DFT results

PET-OMat-S (machine-learned potential) predicts that triclinic CuMnO$_2$ [P$\bar{1}$, No. 2] (at 2.5 GPa) has a volume of 11.8 Å³ per atom. In experiments on CuMnO2 (C2/m) at ambient pressure, the volume is 11.38 Å³/atom (diffraction).
MACE-MPA-0 (machine-learned potential) predicts that SiC [P3m1] (remark: doubtful: it relaxed to a cell whose proportions differ from the given one's by over 8%) has a volume of 10.7 Å³ per atom. As measured, SiC (R3m) has a volume of 10.33 Å³/atom (diffraction).
SevenNet-l3i5 (machine-learned potential) gives triclinic ordered GaP$_{0.25}$As$_{0.25}$Sb$_{0.5}$ [P1, No. 1] (Cm order with 46% unlike pairs) a volume of 25.6 Å³ per atom.
PBE gives cubic perovskite lead hafnium oxide (started as Pm-3m) a volume of 14.4 Å³ per atom. In the lab, PbHfO3 (Pbam) shows a volume of 14.10 Å³/atom (100 K, diffraction).
PBE+D3(BJ) gives Mo4S7Se [P3m1] (-1% biaxial strain in the (0001) plane) a volume of 17.3 Å³ per atom.
PET-MAD-S 1.6 (machine-learned potential) gives monoclinic BaZrSb$_6$ [C2/m, No. 12] a volume of 31.9 Å³ per atom.
PET-MAD-S 1.6 (machine-learned potential) gives cubic BaSrTiSnO$_6$ [F$\bar{4}$3m, No. 216] a volume of 13.1 Å³ per atom.
PBE gives cubic K$_2$VSbO$_6$ [Fm$\bar{3}$m, No. 225] (at 9 GPa) a volume of 11.5 Å³ per atom.
Stillinger-Weber (force field) predicts that rhombohedral ordered Cd$_{0.4}$Zn$_{0.6}$S [R3m, No. 160] has a volume of 21.7 Å³ per atom.
PET-OMAD-S (machine-learned potential) gives orthorhombic ordered Ge$_{0.5}$Si$_{0.5}$O$_2$ [Cmmm, No. 65] (at 3 GPa) a volume of 8.5 Å³ per atom.
PET-OMat-S+D3(BJ) (machine-learned potential) gives tetragonal ordered Cs$_{0.5}$Rb$_{0.5}$SnBr$_3$ [P4/mmm, No. 123] (+1% biaxial strain in the (100) plane) a volume of 39.9 Å³ per atom.
PBEsol gives rhombohedral Y$_2$Ni$_2$BiSb [R3m, No. 160] (+1.5% biaxial strain in the (0001) plane) a volume of 21.5 Å³ per atom.
PBE predicts that cubic ZnAg$_2$Ge [Fm$\bar{3}$m, No. 225] has a volume of 17.6 Å³ per atom.
LDA gives rhombohedral ScSb$_3$Se$_4$Te$_2$ [R3m, No. 160] (+1% biaxial strain in the (0001) plane) a volume of 27.0 Å³ per atom.
r²SCAN predicts that hexagonal Zr$_3$RuN$_4$ [P$\bar{6}$m2, No. 187] has a volume of 11.6 Å³ per atom.
SevenNet-0 (machine-learned potential) predicts that SnTi2O6 [C2] has a volume of 19.6 Å³ per atom.
GFN1-xTB (tight binding) predicts that monoclinic ordered W$_{0.25}$Mo$_{0.75}$S$_2$ [Cm, No. 8] (+1.5% uniaxial strain along [001]) (remark: doubtful: it relaxed to a cell whose proportions differ from the given one's by over 8%) has a volume of 17.6 Å³ per atom.
revPBE+D3(BJ) gives trigonal ordered Ga$_{0.5}$Al$_{0.5}$N [P3m1, No. 156] (+3% uniaxial strain along [0001]) a volume of 11.1 Å³ per atom.
PBEsol predicts that cubic Sr$_2$HfGeO$_6$ [Fm$\bar{3}$m, No. 225] has a volume of 12.2 Å³ per atom.
PBEsol gives CdGePAs [R3m] (-1% uniaxial strain along [0001]) a volume of 24.0 Å³ per atom.
SevenNet-0 (machine-learned potential) gives MnFeSn4 [I422] a volume of 19.2 Å³ per atom.
PET-OMat-S (machine-learned potential) gives orthorhombic Na$_3$VSb$_2$Cl$_2$ [Fmm2, No. 42] a volume of 27.1 Å³ per atom.
WC predicts that rock-salt mercury(II) telluride has a volume of 27.2 Å³ per atom. Measurements on HgTe (F-43m) find a volume of 33.70 Å³/atom (diffraction).
PET-OMat-S (machine-learned potential) gives stannite Cu$_2$ZnGeTe$_4$ (+1.5% uniaxial strain along [001]) a volume of 28.1 Å³ per atom.